Computed values

Crystal  Symmetry  Case  Method  Volume [Å³/atom]  expt.
B2 MgTl  Pm-3m  +1.5% biaxial strain in the (001) plane  DFT (PBEsol)  24.0  unstrained MgTl (Pm-3m): volume 23.88 Å³/atom (diffraction)
AlZnScO$_{4}$  R3m  -  DFT (r2SCAN)  10.8  -
rocksalt MgO  -  at 10 GPa  DFT (PBE)  9.0  MgO (Fm-3m) at ambient pressure: volume 9.34 Å³/atom (300 K, diffraction)
Co$_{3}$NiSi$_{4}$  R3  -  PET-OMat-S (machine-learned potential)  11.0  -
wurtzite ZnO  P63mc  at 4 GPa  rigid-ion Morse (force field)  11.3  ZnO (P63mc) at ambient pressure: volume 11.90 Å³/atom (293 K, diffraction)
Ti$_{2}$WZrN$_{4}$  P-3m1  -  PET-OMat-S (machine-learned potential)  10.6  -
rocksalt LuS  Fm-3m  under biaxial strain of -1% in the (110) plane  DFT (PBEsol)  18.5  unstrained LuS (Fm-3m): volume 19.21 Å³/atom (diffraction)
HgSe  P3$_{2}$21  -  rSCAN  27.6  HgSe (F-43m): volume 28.07 Å³/atom (diffraction)
Rh2O3(II)-type In$_{2}$O$_{3}$  -  -  SevenNet-l3i5 (machine-learned potential)  12.9  In2O3 (R-3c): volume 12.61 Å³/atom (diffraction)
ZrY$_{2}$O$_{5}$  C2/c  under biaxial strain of +2.25% in the (001) plane  DFT (PBEsol)  14.3  -
delafossite TaAgN$_{2}$  -  -  DFT (r2SCAN)  13.5  -
TiHfO$_{4}$  Pmmm  -  PET-MAD-S 1.6 (machine-learned potential)  11.5  -
Al$_{3}$Ga  C2/m  -  DFT (PBE)  17.0  -
wurtzite BeTe  P63mc  -2.25% biaxial strain in the (0001) plane  PET-OMat-S (machine-learned potential)  21.9  -
BiSbSeTe$_{2}$  R3m  under biaxial strain of +1.5% in the (0001) plane  PET-OMAD-S+D3(BJ) (machine-learned potential)  29.2  -
tetragonal AuCsCl$_{3}$ perovskite  -  under uniaxial strain of +1.6% in the [001] direction  DFT (PBEsol)  29.4  unstrained AuCsCl3 (I4/mmm): volume 30.49 Å³/atom (diffraction)